crystal; symmetry; system; theory; remark; result; expt.
InAlN2; Pmc21; Ca on Al's site; r²SCAN, against HSE06's band edges; -; "acceptor CTL w.r.t. VBM 0.72 eV; energy separation between the deepest defect level and the nearest band edge 0.72 eV"; -
Pt3CaO6; No. 65; -; HSE06; -; HSE06 minimum same-k energy spacing from the lowest conduction band to the next near the conduction band minimum (up to 5 eV) 0.22 eV; -
Ta2N; No. 162; -; PBEsol; -; "ρ 15.89 g/cm3; energy above the lowest-energy combination of other phases -145 meV per atom; DOS at EF 0.32 per eV per atom"; Ta2N (hexagonal): density 15.8 g/cm³
Y3VO6; Cmc21; -; r2SCAN; the magnetic order is undecided; magnetic moment per atom 0.20 Bohr magnetons per atom; -
chalcopyrite MgSnAs2; I-42d; -; G0W0 with the Wannier-Mott model (from r²SCAN); -; lowest G₀W₀-BSE excitation energy at Q = 0 1.48 eV; -
Ge3N4; P31c; -; r²SCAN+rVV10; -; ΔHf -0.23 eV per atom; Ge3N4 (phase not stated): formation enthalpy -61.9 kJ/mol, or -0.0917 eV/atom (298 K)
RuNbB; No. 51; (201)-oriented surface; r2SCAN; -; work function φ 4.46 eV; -
In2GeTe; No. 122; -; PBEsol; -; magnetic moment per atom 0.00 Bohr magnetons per atom; -
BiLa3S6; No. 11; -; r2SCAN; -; "ρ 5.46 g/cm3; energy above the lowest-energy combination of other phases 14 meV per atom; crystal binding energy relative to isolated atoms 5.15 eV per atom"; -
PbBa2O3; No. 2; -; r2SCAN; -; bulk elastic modulus 34 GPa; -
chalcopyrite SnCdAs2; -; (103)-oriented surface; r2SCAN; -; surface energy 0.60 J m⁻²; -
Rb2LiMoCl6; Fm-3m; -; r²SCAN+U+rVV10; -; "shear modulus 16 GPa; Young's modulus E 40 GPa"; -
MoTi4N4; No. 87; neutral N vacancy; r2SCAN; -; ΔM_tot per vacancy 0.00 μB; -
Al2Ag2Te3S; No. 5; -; HSE06; -; calculated Eg 2.16 eV; -
L10 PtZn; P4/mmm; (101) surface; r2SCAN; -; surface energy 1.47 J m⁻²; -
Ni3TeSe; No. 11; -; r²SCAN+rVV10; with most of the surface rearranged; "degree of elongation of the equilibrium particle shape 1.1; equilibrium morphology flatness 1.53; area fraction of the dominant facet family in the Wulff shape 36 %; surface energy weighted by Wulff facet area fractions 0.697 J m⁻²; E_form (5 nm NP) -0.080 eV per atom"; -
W15TaB16; No. 5; (331)-oriented surface; r2SCAN; -; surface energy 2.63 J m⁻²; -
AuW23N48; P1; -; r2SCAN; -; ΔHf -0.16 eV per atom; -
RbC3O3; C2/m; -; HSE06; -; calculated Eg 1.42 eV; -
Ni5GeAs; P4/mmm; -; r2SCAN; -; atomic volume 11.9 Å³ per atom; -
ZnMg2Te3; No. 9; -; optB86b-vdW; -; atomic volume 32.1 Å³ per atom; -
GaHgSbTe; No. 160; interstitial Li atom; a hydrogen-like model (on r²SCAN+rVV10's band mass); a hydrogen-like estimate; "donor ionization energy ΔED from the conduction band edge 0.00 eV; energy separation between the deepest defect level and the nearest band edge 0.00 eV"; -
Sc3SiTe2; No. 164; -; r2SCAN; -; atomic volume 24.0 Å³ per atom; -
Al2Cu4Ce; No. 139; -; r2SCAN; -; "square root of the Fermi-surface average of v_F² 2.91 10⁵ m/s; unscreened plasma frequency along a 2.93 eV; plasma frequency along the b axis 2.93 eV; Drude plasma frequency for E ∥ c 3.07 eV"; -
perovskite USrO3; -; -; HSE06; -; calculated direct band gap 2.45 eV; -
Tl2TeS4; No. 14; -; r²SCAN+rVV10, without spin-orbit coupling, at 300 K; -; "electron density-of-states effective mass 1.59 m_0; valence-band DOS effective mass 1.35 m_0"; -
zinc-blende GaAs; F-43m; -; r²SCAN+rVV10; -; atomic volume 22.5 Å³ per atom; volume 22.59 Å³/atom (diffraction)
tetragonal perovskite TaSrO2N; -; -; a search for surface states (r²SCAN); the crystal distorts in a learned potential; "calculated intrusion of empty surface bands into the bulk gap 0.00 eV; calculated intrusion of filled surface bands into the bulk gap 0.00 eV; calculated total in-gap energy width of surface states 0.00 eV"; -
IrZrNd; No. 129; -; r2SCAN; -; ΔHf -0.74 eV per atom; -
Fe2CaO6; No. 162; -; r2SCAN; -; atomic volume 11.3 Å³ per atom; -
Pb2SiS4; No. 14; -; HSE06; -; calculated direct band gap 3.00 eV; -
LuBiS3; R3c; -; HSE06; -; "calculated direct band gap 2.66 eV; calculated band gap with SOC 1.57 eV"; -